CHGNet 0.3.0 (machine-learned potential) run on rocksalt ScP (Fm3̄m, no. 225) finished: volume = 19.0 Å³ per atom [experimental value: volume 18.74 Å³/atom (diffraction)]
RPBE run on KCaF₃ (Pm3̄m, no. 221) finished: volume = 19.1 Å³ per atom